Simulation summary

1. zincblende Si0.5Ge0.5 in F-43m, uniaxially strained by +2.25% along [110], zero transverse strain: PBEsol lowest optical phonon at the zone centre (negative if imaginary) 393.3 cm⁻¹
2. TaGe2 in P6222, at 10 GPa: r2SCAN lattice constant a 4.870 Å, lattice constant c 6.649 Å, density 11.90 g/cm³, mean distance to the nearest neighbour 2.617 Å; vs experiment: TaGe2 (CrSi2 type, P6222) at ambient pressure: density 11.392 g/cm³ (X-ray density); TaGe2 (hexagonal, P6222) at ambient pressure: a = 4.95, c = 6.74 Å
3. KNaAsH in P3m1, lattice fixed to that of KNaPH: PBEsol static dielectric constant 12.2
4. AlTe (aluminum monotelluride) in Fm-3m, uniaxially strained by +0.75% along [001]: PET-OMAD-S (machine-learned potential) lowest optical phonon at the zone centre (negative if imaginary) 143.6 cm⁻¹
5. ordered Hf0.5Ti0.5B2 in Pmmm: r2SCAN density of states within about 0.2 eV of the Fermi level 0.115 states/eV per atom, Drude plasma energy (mean over directions) 4.021 eV, resistivity times mean free path, ρλ (mean over directions) 23.07 10⁻¹⁶ Ω m²
6. Sb3Al2PAs4 in R3m: PBEsol volume 27.5 Å³ per atom
7. Zr2CN in Pnnm: HSEsol volume 12.2 Å³ per atom
8. Ga6PAs5 in C222: HSE06 calculated band gap 1.59 eV
9. half-Heusler MgAuSn: AM05+SOC formation energy -0.45 eV per atom
10. CdSiP2 in Pna21: PBEsol calculated band gap 1.51 eV; vs experiment: CdSiP2 (chalcopyrite, I-42d): band gap 2.2 eV (0 K)
11. 2H-WSe2 in P63/mmc, +3% biaxial strain in the (0001) plane: GFN1-xTB (tight binding) energy relative to the unstrained cell 20.29 meV/atom, mean in-plane stress, positive in tension 5.463 GPa
12. ZrVSn in I4/mmm: LDA density of states within about 0.2 eV of the Fermi level 0.679 states/eV per atom
13. perovskite lanthanum lutetium oxide: PBEsol lowest optical phonon at the zone centre (negative if imaginary) 71.48 cm⁻¹
14. MgPd2Cu in P4/mmm: LDA density of states within about 0.2 eV of the Fermi level 0.215 states/eV per atom, mean Fermi velocity 7.919 10⁵ m/s
15. hR24-tungsten triboride in R-3m: LAK volume 9.3 Å³ per atom
16. Li4AuI2Cl in P2/m: r2SCAN hole mass (harmonic mean over directions) 0.435 m_e
17. Ag2FeSnS4 in Fmm2: HISS volume 23.2 Å³ per atom; vs experiment: Ag2FeSnS4 (I-42m): volume 22.57 Å³/atom (diffraction)
18. Hf4PdHg in P4/mmm: r2SCAN density 13.85 g/cm³, mean distance to the nearest neighbour 2.969 Å, lattice constant a 3.259 Å, mean distance from the Hf site to its first shell of neighbours 3.170 Å
19. MgAgAs-type ScAuSn, P = 2 GPa: HSE06 volume 22.1 Å³ per atom; vs experiment: ScAuSn (F-43m) at ambient pressure: volume 22.04 Å³/atom (diffraction)
20. TiNbAu in P4/nmm: SCAN formation energy -0.43 eV per atom
21. Sr6SnGeNF in F-43m: SG4 formation energy -1.11 eV per atom
22. Sc2C (discandium carbide) in P63mc: r2SCAN+D3(BJ) density of states within about 0.2 eV of the Fermi level 0.668 states/eV per atom
23. ZrMg2Ga in I4/mmm: PBEsol elastic constant C44 24.78 GPa
24. In4AlN2Sb3 in R3m: LDA density of states within about 0.2 eV of the Fermi level 0.260 states/eV per atom